DFT results

Na2Hf3Cl8 [R-3m] was studied in LDA (remark: doubtful: it includes the strain energy of another functional's geometry), where its E_form equals -1.65 eV atom⁻¹.
Within PBE, Li2SrNb2O7 [I4/mmm] is found to have an E_form of -2.68 eV atom⁻¹.
Within LDA, GaScO3 [R32] (remark: doubtful: it includes the strain energy of another functional's geometry) is found to have an E_form of -3.01 eV atom⁻¹.
CdHfO3 [Cm] was studied in SevenNet-l3i5 (machine-learned potential), where its E_form equals -2.43 eV atom⁻¹.
Within PBE, PbCsI3 [Pm-3m] is found to have an E_form of -1.19 eV atom⁻¹. Experimentally, PbCsI3 (Pnma) has a formation enthalpy of -538.9 kJ/mol (solution calorimetry in DMSO).
Within PBE+D3(BJ), MgZnO2 [Cm] (Cm order with 44% unlike pairs) (remark: doubtful: it includes the strain energy of another functional's geometry) is found to have an E_form of -2.07 eV atom⁻¹.
Within PET-OMAD-S (machine-learned potential), Bi3AlGa2 [P-3m1] is found to have an E_form of 0.13 eV atom⁻¹.
Mo3Ti3Si5 [Cm] was studied in PBEsol, where its E_form equals -0.13 eV atom⁻¹.
MoSnS4 [P2/m] was studied in vdW-DF, where its E_form equals -0.55 eV atom⁻¹.
Al6NbTa [C2/m] was studied in PET-OMat-S (machine-learned potential), where its E_form equals -0.37 eV atom⁻¹.
Within LDA, Bi2SnP2I2 [R3m] is found to have an E_form of -0.09 eV atom⁻¹.
MoWN2 [Cm] was studied in PET-OMAD-S (machine-learned potential), where its E_form equals -0.52 eV atom⁻¹.